Our DFT code (PBEsol) predicts that Cu: the Cu(100) surface with 2 Cu and 1 Si added, structure 41e3da has an energy change from the start of -0.87 eV.
r²SCAN+rVV10 gives Br3 Cs1 Cu2 (space group Cmcm, no. 63) a ΔEf of -0.93 eV atom⁻¹.
r2SCAN predicts that Ag1 Ba2 Pt1 (space group P2_1/m, no. 11) has a mean atomic volume of 32.4 Å3/atom.
r2SCAN gives Ta4NbC4H (space group I4/m) a theoretical density of 13.11 g/cc, a cohesive energy Ec of 7.75 eV atom⁻¹ and a DOS at the Fermi level of 0.257 per eV per atom.
r²SCAN+rVV10 predicts that the Bi1 Cr2 Li1 O8(112) surface (space group I-4, no. 82) has an ionisation energy I at the semilocal level of 7.72 eV and an electron affinity (semilocal DFT) of 5.75 eV.
r²SCAN, against HSE06's band edges gives Sc substituting for Hf in Hf2 N2 O1 (space group Iba2, no. 45) an acceptor energy level EA measured from the top of the valence band of 0.24 eV and a depth of the defect's deepest level from the nearer band edge of 0.24 eV.
r2SCAN predicts that the Al4 Ca4 Co2 Si9(01-11) surface (space group P-3m1, no. 164) (spin polarisation off) has a surface energy σ of 1.24 J m-2.
As measured, H1 Li1 O1 (P4/nmm) has a volume of 9.08 Å³/atom (diffraction). r²SCAN+rVV10 predicts that H1 Li1 O1 (space group P4/nmm, no. 129) has a mean atomic volume of 8.5 Å3/atom.
PBEsol energies in the five-frequency model gives an isolated Pb atom in bulk Ag subjected to −0.3 GPa at 295 °C (remark: positive pressure is hydrostatic tension) an activation energy Q for solute diffusion of 1.56 eV.
r2SCAN gives the Os1 P1 S1(100) surface (space group P2_1/c, no. 14) a surface energy σ of 1.31 J m-2.
Our DFT code (PBEsol) predicts that a heavily phosphorus-doped silicon layer (2.6×10²⁰ cm⁻³, starting thickness 35 nm) on boron-doped material (2×10¹⁷ cm⁻³) after a 0.0036 s hold at 1250 °C has a Rs of 159 Ω/sq and an activated dopant concentration at the surface of 25.2 10¹⁹ cm⁻³.
r2SCAN predicts that ScCuGe (space group P-62m) has a theoretical density of 6.23 g/cc, an energy relative to competing phases of -62 meV per atom, a cohesive energy Ec of 4.64 eV atom⁻¹ and a DOS at the Fermi level of 0.15 per eV per atom.
r²SCAN+rVV10 predicts that As1 Ru1 Se1 (space group P2_1/c, no. 14) has a mean atomic volume of 17.5 Å3/atom.
VASP (PBEsol) predicts that BAs:Be (N_Be = 10^18.78 cm⁻³, T_growth = 900 °C, anion share = 0) (remark: an upper limit) has a log₁₀ of the charge carried by compensating defects in e per cm³ of 12.
As measured, MnFeP (Pnma) has an ordered moment of 2.6 μB (for Mn). PBE gives orthorhombic MnFeP a maximum local moment m_max of 2.44 μB, a μ0M of 0.83 T, a magnitude of the spin polarization at the Fermi level of 2 % and an energy advantage of parallel spin alignment over the best alternative arrangement of 16 meV per magnetic atom.
HSE06 gives a single Ti dopant in HfO2 at a relative chemical potential Δμ(O) of −2.8 eV a first-electron lattice relaxation energy E_rel of 0.987 eV, an optical trap depth E_opt for the first electron of 2.92 eV and a binding energy of 0.000 eV.
VASP (PBEsol with hybrid band edges) gives diamond (C) containing 10^18.75 B atoms/cm³, synthesized in 10^−3 bar of hydrogen at 900 °C and subsequently heat-treated at 575 °C (remark: hydrogen from H2 or its compound with the anion, whichever gives it the lower chemical potential; an upper limit) a log₁₀ of the charge carried by compensating defects in e per cm³ of 12.
HSE (33% exact exchange) defect energies in mass action gives GaP–GaAs alloy (20% GaAs) doped with Hg to 10^16.5 cm⁻³, grown at 725 °C, anion share 0.5 and a hydrogen partial pressure of 10^−1.5 bar, with a post-growth anneal at 375 °C (remark: an upper limit) a log₁₀ of the charge carried by compensating defects in e per cm³ of 12.
PBE gives Ag2 La1 (space group Imma, no. 74) a theoretical density of 7.89 g/cc, a cohesive energy Ec of 3.40 eV atom⁻¹ and a DOS at the Fermi level of 0.86 per eV per atom.
HSE (25% exact exchange in Si, 33% in Ge) defect energies in mass action predicts that Ge, doped with 10^20.63 cm⁻³ Ga, grown at 700 °C (remark: in holes, at the solubility limit) has a log10 doping limit (cm⁻³) of 20.56.
VASP (PBE, full mesh) predicts that the Se–Ga pair in 8-µm-thick silicon with a doping concentration of 3×10¹⁴ cm⁻³ has a first defect level above the valence band maximum of 0.792 eV, a last level's depth below the conduction band minimum of 0.363 eV and a log10 of the dark current density of -17.9 A/cm².
r2SCAN gives Gd2 I1 Os2 (space group P-6m2, no. 187) a theoretical density of 10.13 g/cc, an energy relative to competing phases of 24 meV per atom, a cohesive energy Ec of 5.73 eV atom⁻¹ and a DOS at the Fermi level of 0.71 per eV per atom.
r2SCAN gives SnSi37 (space group R3) a magnetization M of 0.00 Bohr magnetons per atom.
r2SCAN predicts that Bi1 Lu1 O8 P2 (space group I-4m2, no. 119) has a ΔEf of -2.64 eV atom⁻¹.
Our DFT code (PBE-D3) gives HF with O=C(O)C1(F)CC1 as an additive (temperature 200 °C, pressure 10000 Pa) (remark: the pressure is the additive's, beside 1,000 Pa of HF) an E_saddle (helper, nitride) of -0.57 eV, a fraction of the nitride etch rate due to the additive of 0.96, a log10 of the nitride etch rate in nm/min of 0.73 and a base-10 logarithm of the selectivity for nitride of 4.93.
r2SCAN gives LaRh3Ge (space group P4mm) a mean atomic volume of 18.4 Å3/atom.
VASP (PBEsol with hybrid band edges) predicts that aluminum-doped 4H-SiC with a doping concentration of 10^18.25 cm⁻³, annealed at 1200 °C after growth at 1300 °C, an anion share of 1 and a hydrogen pressure of 10^−1 bar (remark: hydrogen from H2 or its compound with the anion, whichever gives it the lower chemical potential) has a base-10 logarithm of the hole concentration per cm³ of 16.06, a log₁₀ of the charge carried by compensating defects in e per cm³ of 13.88 and a dopant supersaturation of -0.299 eV.
r2SCAN gives Mg1 S2 Sr1 (space group R-3m, no. 166) a calculated energy band gap of 3.07 eV.
PBEsol predicts that BaV2As2 (space group I4/mmm) has a theoretical density of 6.35 g/cc and a DOS at the Fermi level of 0.67 per eV per atom.
Our DFT code (PBEsol) gives Si: the Si(001) surface with 1 As, 1 Si and 2 H added, structure c3c0b3 an energy change from the start of -0.45 eV.
r2SCAN gives the Al3 Co1 O6(010) surface (space group Pc, no. 7) (spin polarisation off) a surface energy σ of 2.24 J m-2.
r2SCAN predicts that an interstitial H atom in B10 Ta4 Zr1 (space group P-6m2, no. 187) has a binding energy of an extra hydrogen atom to the host lattice of -0.63 eV, a volume change on inserting one H atom of 1.3 Å^3 and a net spin moment change of the simulation cell after inserting one hydrogen atom of 0.00 μB.